Within PET-OMat-S+D3(BJ) (machine-learned potential), Ga8Te2Se3S3 [P3m1] is found to have a formation energy of -0.51 eV per atom. Within PBEsol, a substitutional indium impurity at the aluminum site (site 1 of 4) in Al8Mo3 [C2/m] (on 1 of 24 sublattice sites) is found to have a substitution energy of 1.12 eV. Ge3Si3N8 [R-3m] was studied in r2SCAN, where its calculated widest gap near the Fermi level equals 2.242 eV and its calculated gap between filled and empty levels equals 2.242 eV. a ZnNiSe2(11-20) slab [R-3m] (thickness t = 5.4 Å) was studied in LDA, where its density of states within about 0.2 eV of the Fermi level equals 0.736 states/eV per atom. Within r²SCAN+SOC, Sr3LaSi8 [R32] (remark: doubtful) is found to have a density of states within about 0.4 eV of the Fermi level of 0.329 states/eV per atom. Within PET-OMAD-S+D3(BJ) (machine-learned potential), a sheet of BiSb3Se2Te4 [Pm] (thickness 1 layer) is found to have a cleavage energy of 0.71 J/m². a monoclinic HfO2(001) slab [P21/c] (thickness t = 10.3 Å) was studied in HSE03, where its electron affinity equals 3.05 eV. Experiment gives HfO2 (phase not stated) an electron affinity of 2.5 eV. Within SevenNet-l3i5 (machine-learned potential), a neutral Al vacancy (site 1 of 3) in GaAl5As6 [Pmm2] (24-atom cell, from the pure elements) is found to have a formation energy of 2.61 eV. A neutral manganese antisite on the tellurium site in Bi2MnSe2Te2 [R-3m] (28-atom cell, chemical potentials of the pure elements) was studied in LDA (remark: doubtful: it includes the strain energy of another functional's geometry), where its formation energy equals 2.86 eV. A substitutional antimony impurity at the tellurium site (site 5 of 7) in Mo2W2SeTe7 [Pm] (on 1 of 14 sublattice sites) was studied in r²SCAN+D3(BJ), where its density of states within about 0.4 eV of the Fermi level equals 0.290 states/eV per atom. Within PBE, the (001) surface of wilkmanite (Ni3Se4) [C2/m] (10.5 Å film) is found to have a calculated band gap of 0.00 eV. In the lab, bulk Ni3Se4 (C2/m) shows a band gap of 0 eV (metallic, no gap). Within PBE, Zn3CdO4 [Amm2] is found to have a mean electron effective mass of 0.11 electron masses.